## Mn2ZnGe2O7 [P-421m]
PBE+U results
maximum spin magnetic moment on a single atom: 4.660 Bohr magnetons

## CoNiTi2O6 [R3], uniaxially strained by +3.6% along [0001], zero transverse strain
r²SCAN results
remark: not the ground state
maximum spin magnetic moment on a single atom: 2.542 Bohr magnetons
ΔE vs. the undeformed cell: 10.87 meV per atom
uniaxial tensile stress (negative in compression): 9.411 GPa

## BaFe2ZrO6 [P4/mmm]
MS2 results
maximum spin magnetic moment on a single atom: 0.860 Bohr magnetons

## Li2Mn2Nb2O9 [C2/c]
PBE+U results
maximum spin magnetic moment on a single atom: 3.870 Bohr magnetons

## VNbS4 [P21/c]
HSE06+D3(BJ) results
maximum spin magnetic moment on a single atom: 1.685 Bohr magnetons

## chromium sulfide bromide [Pmmn]
LDA results
maximum spin magnetic moment on a single atom: 3.142 Bohr magnetons
measured: ordered moment = 3.09 μB (orthorhombic FeOCl-type, for Cr, 1.8 K, neutron powder diffraction)

## Th2FeS5 [C2/c], magnetic moments reversed on every other (001) plane
rSCAN results
maximum spin magnetic moment on a single atom: 3.337 Bohr magnetons

## Hf3VS8 [P-3m1], +1% (0001) biaxial strain
LDA results
maximum spin magnetic moment on a single atom: 1.166 Bohr magnetons

## Ca2Ti2MnO8 [C2/m], (001) plane strained biaxially by +2%, remaining dimensions unchanged
GGA-PBEsol results
maximum spin magnetic moment on a single atom: 2.407 Bohr magnetons
ΔE vs. the undeformed cell: 8.633 meV per atom
average in-plane normal stress (+ tensile, − compressive): 5.625 GPa

## Cr7PbO12 [R-3]
PBE+U results
maximum spin magnetic moment on a single atom: 3.020 Bohr magnetons

## CaRuO2Te [P4/mmm]
GGA-PBEsol results
remark: doubtful
maximum spin magnetic moment on a single atom: 0.006 Bohr magnetons

## Rb2CdCoF6 [Cmmm]
PBE+U results
maximum spin magnetic moment on a single atom: 2.810 Bohr magnetons

## 1T-Li2MnO2, under uniaxial strain of +1.5% in the [0001] direction
GGA-PBEsol results
maximum spin magnetic moment on a single atom: 4.419 Bohr magnetons
ΔE vs. the undeformed cell: 0.737 meV per atom
uniaxial tensile stress (negative in compression): 2.066 GPa

## rhombohedral BiFeO3 [R3c], -1.2% biaxial strain in the (0001) plane
GGA-PBEsol results
maximum spin magnetic moment on a single atom: 3.591 Bohr magnetons
ΔE vs. the undeformed cell: 3.657 meV per atom
average in-plane normal stress (+ tensile, − compressive): -3.820 GPa
measured: BiFeO3 (R3c): ordered moment = 3.9 μB (for Fe, give or take 0.2, including the spin that spreads onto neighbouring oxygen, at 5 K, by inelastic neutron scattering, on a single crystal)

## Ti3Fe3B [Fd-3m]
GGA-PBE results
maximum spin magnetic moment on a single atom: 1.930 Bohr magnetons

## BiRuLa2O6 [R3], external pressure of 10 GPa
HSE results
maximum spin magnetic moment on a single atom: 0.803 Bohr magnetons